DFT results

Within DFT (PBEsol), NbFePb2O6 in Fm-3m, cubic (remark: not the ground state) is found to have a computed E_g of 0.00 eV. When PbFe0.5Nb0.5O3 (perovskite, Cm) is measured, the band gap is 2.67 eV (ceramic).
Within N12-SX, Mo2N in P42/mnm, tetragonal is found to have a computed E_g of 0.00 eV. In the lab, Mo2N (phase not stated) shows a band gap of 0 eV (a metal, no gap).
Within GW (G0W0 from HSE06), PtZrS3Se in Pm, monoclinic is found to have a computed lowest direct bandgap of 1.966 eV and a median photon energy hν for optical transitions of 4.760 eV.
Ru5Ti2 in R-3m, rhombohedral was studied in r2SCAN+SOC, where its DOS near E_F (about ±0.2 eV) equals 1.020 states/eV per atom.
Within DFT (r2SCAN), MoWTa6 in I4/mmm, tetragonal (ε_biax = +0.5% in the (110) plane) is found to have a V/N of 17.5 Å³/atom.
RbKNaAs in P63mc was studied in DFT-LDA (remark: doubtful: the gap is so narrow that the bands may be inverted), where its directionally averaged hole effective mass (harmonic mean) equals 0.845 m_e.
Ag2Sb2MnSe6 in C2/m, monoclinic was studied in MACE-MPA-0 (machine-learned potential), where its B_0 equals 40 GPa.
Sr2CuPBi in P21/m, monoclinic was studied in DFT-LDA, where its DOS near E_F (about ±0.2 eV) equals 0.577 states/eV per atom.